Simulation summary

Ni6BSi2 (P-62m) ([1-100], [11-20] shear strain component = +1.5%) was studied in DFT (PBE), where its mean distance to the nearest neighbour equals 2.230 Å, its shortest distance from Ni to its first shell of neighbours equals 2.070 Å and its longest distance from Ni to its first shell of neighbours equals 2.861 Å.
alpha-ZrNI was studied in rVV10, where its hole mass (harmonic mean over directions) equals 0.380 m_e.
GaInO3 (Cm) (ε_biax = +2.4% in the (001) plane) was studied in DFT (PBEsol), where its lattice constant a equals 12.82 Å, its lattice constant b equals 3.307 Å, its lattice constant c equals 5.998 Å, its density equals 6.193 g/cm³, its mean distance to the nearest neighbour equals 1.947 Å and its shortest distance from In to its first shell of neighbours equals 2.004 Å.
Within GFN1-xTB (tight binding), Ge2Si3 (C2/m) (ε_biax = -2% in the (001) plane) is found to have an energy relative to the unstrained cell of 8.318 meV/atom and a mean in-plane stress, positive in tension of -2.954 GPa.
Measurements on Sb2Se3 (Pnma) find a bulk modulus of 32.7 GPa (powder, pressure-volume equation of state). Within PBE+D3(BJ), rhombohedral Sb2Se3 (R-3m) is found to have a bulk modulus of 41 GPa.
SnPbSTe (R3m) (ε_biax = -1.2% in the (11-20) plane) was studied in revPBE, where its energy relative to the unstrained cell equals 1.684 meV/atom and its mean in-plane stress, positive in tension equals -0.718 GPa.
As measured, FePb2TaO6 (alloy, R3m) has an ordered moment of 3.08 μB (for Fe, 10 K, neutron powder diffraction). Within DFT (PBEsol), FePb2TaO6 (Fm-3m) is found to have a largest spin moment on one atom of 3.963 μB.
Within hybrid DFT (HSE06), TiZrSr2O6 (I4/m) is found to have a calculated smallest direct gap of 4.136 eV.
Within DFT (PBEsol), Mn3Fe13 (P4/mmm) (+1.5% biaxial (001) strain at constant perpendicular cell length) is found to have a magnetic moment of 1.9 μB per atom.
Within DFT (PBEsol), zinc-blende BeSe is found to have a Poisson's ratio (Hill average) of 0.224, a longitudinal speed of sound in a polycrystal of 5.911 km/s, a transverse speed of sound in a polycrystal of 3.524 km/s and an elastic Debye temperature of 452.4 K.
Pt2CoCa7O12 (C2) was studied in PBE+U, where its volume equals 13 Å³ per atom.
Within DFT (PBE), NbTiSr2O6 (P4/mmm) is found to have a density of states within about 0.2 eV of the Fermi level of 0.222 states/eV per atom.
TiMoN (F222) was studied in DFT-LDA (remark: doubtful: the average over energy may be far from the value at the Fermi level itself, and can even change the other way), where its density of states within about 0.4 eV of the Fermi level equals 0.627 states/eV per atom.
Within DFT (PBEsol), AlGaInN3 (P3m1) is found to have a hole mass (harmonic mean over directions) of 0.562 m_e, a shear modulus (Hill average) of 83.24 GPa, a Young's modulus (Hill average) of 214.4 GPa, an elastic constant C11 of 283.4 GPa and an elastic constant C12 of 112.0 GPa.
MgCsF3 (Pm-3m) was studied in GW (G0W0@PBE), where its calculated band gap equals 10.5 eV.
Within DFT (PBE), NbP (P-6m2) (at the lattice parameters of MoP) is found to have a density of states within about 0.2 eV of the Fermi level of 0.294 states/eV per atom and a mean Fermi velocity of 3.537 10⁵ m/s.
As measured, RuGa (Pm-3m) has a volume of 13.64 Å³/atom (diffraction). Within DFT (PBE), B2 RuGa (Pm-3m) is found to have a volume of 14 Å³ per atom.
Within DFT (r2SCAN), RuTiBa2O6 (Fm-3m) is found to have a formation energy of -2.7 eV per atom.
RuVSi (P-62m) was studied in PET-OMat-S (machine-learned potential) (remark: without LO-TO splitting), where its highest zone-center phonon equals 472 cm⁻¹.
Within DFT (r2SCAN), Ti2HfBaO7 (Imma) (pressurized to 12 GPa) is found to have a hole mass (harmonic mean over directions) of 0.780 m_e.
Within DFT (PBEsol), Cd4SrS5 (R-3m) (pressurized to 6 GPa) is found to have an electron effective mass of 0.26 electron masses.
Within DFT (PBE), Ga6AlP2As5 (Cm) (-0.5% uniaxial strain along [100]) is found to have a lattice constant a of 17.39 Å, a lattice constant b of 4.023 Å, a lattice constant c of 9.824 Å, a density of 4.588 g/cm³, a mean distance to the nearest neighbour of 2.434 Å and a shortest distance from Al to its first shell of neighbours of 2.392 Å.
In3Ga2N2As3 (R3m) was studied in SevenNet-0 (machine-learned potential), where its volume equals 22 Å³ per atom.
Within DFT (PBEsol), TaZrC2 (P4/mmm) is found to have a volume of 12 Å³ per atom.
Within DFT-LDA, delafossite CoPtO2 (remark: doubtful) is found to have a density of states within about 0.2 eV of the Fermi level of 0.162 states/eV per atom and a mean Fermi velocity of 6.423 10⁵ m/s.
NiCuBaAs2 (I-4m2) was studied in DFT (PBEsol), where its volume equals 20 Å³ per atom.
Within DFT (PBEsol), NaLi2Sc3N3Cl3 (Cm) is found to have a volume of 15 Å³ per atom.
In experiments on PrO2 (Fm-3m) at ambient pressure, the volume is 13.08 Å³/atom (diffraction). Within PBEsol+U, fluorite PrO2 (Fm-3m) (at 4 GPa) is found to have a volume of 13 Å³ per atom.
Within DFT (r2SCAN), VTaN2 (Imm2) (remark: doubtful: it includes the strain energy of another functional's geometry) is found to have a formation energy of -1.3 eV per atom.
Within MACE-MPA-0 (machine-learned potential), Ni3CoSi4 (R3) is found to have a volume of 11 Å³ per atom.
Within hybrid DFT (HSE06), a sheet of Mo2SeTe3 is found to have a calculated smallest direct gap of 1.644 eV.
Si4GeSn3 (Cmm2) was studied in PET-OMAD-S (machine-learned potential), where its formation energy equals 0.1 eV per atom.